First-principles data

tetragonal Zr₈N₅ (zirconium nitride) [P4̄m2] by r²SCAN+rVV10 (remark: doubtful: it includes the strain energy of another functional's geometry) -> E_f -1.63 eV atom⁻¹
Ni2Cr2O7 [C2/m] by PBE+U -> E_f -1.54 eV atom⁻¹
tetragonal Ca₂MnCuO₆ (calcium manganese copper oxide) [P4/mmm] by DFT-PBEsol -> density of states within about 0.2 eV of the Fermi energy 0.634 states/eV per atom, spin polarization P close to the Fermi level 55.16 %, largest atomic spin magnetic moment 1.991 μB
trigonal In₃AlGa₂N₆ (indium aluminum gallium nitride) [P31m], ε_[0001] = -1.5%, uniaxial by DFT-PBEsol -> electron effective mass m* 0.10 mₑ
monoclinic TiMnPb₂Si₂ (titanium manganese lead silicide) [C2/m] by DFT-PBE -> net magnetic moment μ 0.57 Bohr magnetons per atom
monoclinic ZrNbMo₂ intermetallic [P2/m] by PET-MAD-S 1.6 (machine-learned potential) -> E_f 0.05 eV atom⁻¹
monoclinic ordered W₀.₅Mo₀.₅Ge₀.₅Si₁.₅ [Pm], -1% (001) biaxial strain by PET-MAD-S 1.6 (machine-learned potential) -> volume per atom 13.5 Å³ per atom
rhombohedral ScZnAlO₄ (scandium zinc aluminum oxide) [R3m] by DFT-PBEsol -> E_f -2.80 eV atom⁻¹
monoclinic TaNb₃VN₅ (tantalum niobium vanadium nitride) [Cm], under biaxial strain of -3.6% in the (001) plane, other dimensions fixed by DFT-PBEsol -> density of states within about 0.2 eV of the Fermi energy 0.135 states/eV per atom, strain energy Es 77.49 meV per atom, average of the two in-plane principal stresses (tension taken as positive) -36.47 GPa
orthorhombic Ba₂ScTaO₆ (barium scandium tantalum oxide) [Pmm2] by RPBE -> theoretical band gap Eg 1.26 eV [experimental value: Ba2ScTaO6 (Fm-3m): band gap 4.66 eV (powder, diffuse reflectance)]
tetragonal Fe₂Pt₃Pd₃ intermetallic [P4mm], -2.25% (001) biaxial strain by DFT-PBE -> net magnetic moment μ 1.09 Bohr magnetons per atom
tetragonal LaYAl₂O₆ (lanthanum yttrium aluminum oxide) [P4/mmm] by DFT-PBE -> theoretical band gap Eg 3.04 eV